compound; symmetry; case; functional; remark; result; experimental value
indium gallium antimonide In₄GaSb₅; R3̄m; -; HSE; -; energy of formation 0.01 eV per atom; -
SnMo₂S₄Te₂; P3m1; -; rev-vdW-DF2; -; volume 22.3 Å³ per atom; -
Ni2Fe; P2/m; +3.6% shear strain between [010] and [001]; PBEsol+DMFT; -; "largest lasting moment of a d shell in the paramagnet 2.213 μB; largest instantaneous moment of a d shell 2.567 μB"; -
Ga₃AlP₂SbAs; P1; P = 2 GPa; r²SCAN; -; hole mass (harmonic mean over directions) 0.206 m_e; -
intermetallic RuTi₄Al₅; P4/mmm; -; GGA-PBEsol; -; bulk modulus 128 GPa; -
GeSeTe; I2₁2₁2₁; -; r²SCAN; -; calculated smallest direct gap 1.100 eV; -
lead polonide; F4̄3m; -; r²SCAN; -; volume 51.1 Å³ per atom; PbPo (Fm-3m): volume = 35.77 Å³/atom (diffraction)
intermetallic Zr₂CoAu₃; P4mm; with the lattice vectors of Zr₂PdAu₃; r²SCAN; -; net moment 0.12 μB per atom; -
MgCdZn4Se6; P3m1; -0.75% uniaxial strain along [1-100]; HSE; -; mean electron mass 0.14 electron masses; -
gallium scandium aluminum oxide Ga₂ScAlO₆; C2/m; -; GW (G₀W₀@HSE06); -; calculated smallest direct gap 4.312 eV; -
hafnium chromium phosphide HfCr₆P₄; P6̄m2; -; MACE-MPA-0 (machine-learned potential); -; energy of formation -0.60 eV per atom; -
intermetallic Zn₂GaAl; Pmma; -; MACE-MPA-0 (machine-learned potential); without LO-TO splitting; top optical phonon 195 cm⁻¹; -
Hf₆NO; R3̄; -; TM; doubtful: it includes the strain energy of another functional's geometry; energy of formation -1.24 eV per atom; -
ZrNb3CrN5; Imm2; -; PET-OMat-S (machine-learned potential); -; volume 10.8 Å³ per atom; -
lead sulphide; Cmcm; -; DFT-LDA; doubtful; extinction coefficient at 589 nm 1.360; -
C5H5N3O; P-1; at 4 GPa; revPBE0; -; calculated band gap 4.17 eV; -
intermetallic WNi₇; I4/mmm; -; MACE-MPA-0 (machine-learned potential); -; lowest optical phonon at the zone centre (negative if imaginary) 116.1 cm⁻¹; -
Ba2LuInAu2Te6; C2/m; -; HISS+SOC; -; "calculated smallest direct gap 0.365 eV; hole mass (harmonic mean over directions) 0.265 m_e"; -
cesium calcium phosphide CsCaP; P4/nmm; -; MACE-MPA-0 (machine-learned potential); -; "shear modulus (Hill average) 13.75 GPa; Young's modulus (Hill average) 35.49 GPa; elastic constant C11 54.31 GPa; elastic constant C12 12.56 GPa; elastic constant C13 20.17 GPa; elastic constant C33 40.57 GPa"; -
Sb₃AsSeS₂; Cm; -; rev-vdW-DF2; -; energy of formation -0.06 eV per atom; -
intermetallic Ti₄Mo; I4/m; uniaxial [100] strain of +1.5%, laterally clamped; r²SCAN; -; "density of states within about 0.2 eV of the Fermi level 1.473 states/eV per atom; energy relative to the unstrained cell 0.797 meV/atom; uniaxial stress, positive in tension 2.156 GPa"; -
CF₃I; Cmce; P = 0.5 GPa; r2SCAN+rVV10; -; volume 18.6 Å³ per atom; -
cobalt silver germanide Co₂AgGe₄; R3̄m; -; DFT-LDA; -; volume 15.0 Å³ per atom; -
Pb₅GeO₈; P1̄; -1% (001) biaxial strain; r2SCAN+rVV10; -; "lattice constant a 5.177 Å; lattice constant b 5.403 Å; lattice constant c 8.101 Å; density 9.307 g/cm³; mean distance to the nearest neighbour 2.040 Å; shortest distance from Pb to its first shell of neighbours 2.131 Å"; -
intermetallic HfV₄Mo; Cmmm; with the lattice vectors of TiV₄Mo; r2SCAN+rVV10; -; density of states within about 0.2 eV of the Fermi level 1.102 states/eV per atom; -
intermetallic TiIr₇; Fm3̄m; -; HSE; -; density of states within about 0.2 eV of the Fermi level 0.417 states/eV per atom; -
hafnium titanium oxide Hf₃TiO₈; I4̄2m; -; HISS+SOC; -; calculated band gap 6.12 eV; -
CAuClSe; Cmcm; -1% biaxial strain in the (010) plane; TASK; -; hole mass (harmonic mean over directions) 1.310 m_e; -
BiAs2ScSe2Te4; Pm; -; r2SCAN+rVV10; -; "density 6.160 g/cm³; mean distance to the nearest neighbour 2.772 Å; lattice constant a 7.214 Å; lattice constant b 4.049 Å; lattice constant c 19.94 Å; β of the conventional cell 97.19 °"; -
MoSbF₆; P3̄; -; GGA-PBEsol; not the ground state; largest spin moment on one atom 2.481 μB; -
lithium zinc germanate; I4̄2m; -; SevenNet-l3i5 (machine-learned potential); -; volume 11.2 Å³ per atom; -
intermetallic CoIrPt₂Cu₂; C2/m; -; rMS-RPBEl; doubtful: it includes the strain energy of another functional's geometry; energy of formation -0.05 eV per atom; -